Calculated properties

Experimentally, YOH (fcc) has an optical gap of 3.6 eV (film, direct allowed transitions, approximate value). We ran HSE06 on cubic YOH (space group F-43m) and found that its computed E_gap is 4.98 eV.

We ran HISS+SOC on CaSiSeO6 (space group P312) and found that its min. optical phonon freq. at Γ (imag. as negative) is 198.6 cm^-1.

In experiments on unstrained Co0.25Pt0.75 (Pm-3m), the saturation moment per atom is 0.7 μB. We ran HSE06 on L12 CoPt3 (+1.5% biaxial strain in the (001) plane) and found that its net spin moment is 0.83 Bohr magnetons per atom.

When CdNSe3 (space group R-3) is calculated with r2SCAN (remark: doubtful: it includes the strain energy of another functional's geometry), the formation energy is 0.22 eV per atom.

When SrPt2Hg3 (space group P6/mmm) (+2.25% shear strain between [0001] and [11-20]) is calculated with HSE06 (remark: without LO-TO splitting), the highest Γ-point phonon frequency is 164 cm^-1.

We ran r2SCAN on ordered In0.2Al0.8Sb (space group Cm) and found that its formation energy is -0.26 eV per atom.

We ran BEEF-vdW on Ag4NiZn3 (space group P4/mmm) and found that its average DOS within approximately ±0.2 eV of the Fermi level is 0.426 states/eV per atom.

We ran HSE06 on Sr2Fe2OSe2F2 (space group I4/mmm) (at 8 GPa) and found that its net spin moment is 0.89 Bohr magnetons per atom.

We ran PBEsol on LaInS2 (space group R3m) and found that its elastic stiffness constant C13 is 28.20 GPa, its elastic stiffness constant C33 is 43.99 GPa, its elastic stiffness constant C44 is 15.56 GPa, its Hill-averaged Poisson ratio is 0.327, its speed of sound (longitudinal, polycrystalline) is 3.514 km s⁻¹ and its polycrystalline transverse sound velocity is 1.784 km s⁻¹.

When PdGaO2 (space group P63/mmc) is calculated with r2SCAN, the formation energy is -1.43 eV per atom.

Experimentally, TiO2 (anatase, I41/amd) has a smallest direct gap of 3.98 eV (experiment quoted from earlier work). When baddeleyite titanium(IV) oxide is calculated with DD-r²SCANH, the computed E_g (direct) is 4.047 eV.

When Pt2B (space group P63/mmc) is calculated with PBEsol, the average DOS within approximately ±0.2 eV of the Fermi level is 0.580 states/eV per atom, the direction-averaged Drude plasma frequency is 6.056 eV, the free-carrier plasma energy in the ab plane is 6.309 eV, the unscreened plasma frequency along c is 5.514 eV, the directionally averaged resistivity–mean free path product is 7.933 10⁻¹⁶ Ω m² and the basal-plane ρλ is 7.272 10⁻¹⁶ Ω m².

When ThTeF2 (space group Pmmn) (-0.8% uniaxial strain along [001]) is calculated with HSE06, the volume is 19.3 Å³/atom.

We ran GW (G0W0 from r²SCAN) on Ag2ZnO2 (space group Ibam) and found that its computed E_gap is 1.75 eV.

When InAl3P4 (space group I4/mmm) is calculated with r2SCAN, the average DOS within approximately ±0.2 eV of the Fermi level is 0.402 states/eV per atom.

When Tl2Ga2S3Te (space group P3m1) (at 1 GPa) is calculated with HSE06+D3(BJ), the volume is 24.8 Å³/atom.

We ran HSEsol on rubidium hexafluoroiridate(V) (space group R-3m) and found that its maximum site-projected spin moment is 1.106 μB.

In the lab, Si (Fd-3m) shows a volume of 20.02 Å³/atom (298 K, diffraction). When open-framework elemental silicon (Si24) is calculated with HSE06, the volume is 21.6 Å³/atom.

When YScGaN3 (space group P3m1) (+1.5% uniaxial strain along [1-100]) is calculated with PET-OMat-S (machine-learned potential), the volume is 12.1 Å³/atom.

When CaTlO6Br (space group P312) is calculated with MACE-MPA-0 (machine-learned potential), the elastic stiffness constant C44 is 16.07 GPa, the Hill-averaged Poisson ratio is 0.327, the speed of sound (longitudinal, polycrystalline) is 4.008 km s⁻¹, the polycrystalline transverse sound velocity is 2.032 km s⁻¹ and the Debye temperature from elastic constants is 280.1 K.

When C6H4ClNO2 (space group P1) (at 1 GPa) is calculated with mBEEF, the computed E_gap is 3.36 eV.

We ran r2SCAN on Ca2HfZrSbP3 (space group Pm) (+0.5% biaxial strain in the (001) plane) and found that its min. optical phonon freq. at Γ (imag. as negative) is 78.34 cm^-1.

We ran HSEsol on Fe4GaZn (space group P-1) and found that its net spin moment is 1.73 Bohr magnetons per atom.

We ran HISS on Ga2Al3 (space group R-3m) and found that its computed E_gap is 0.00 eV.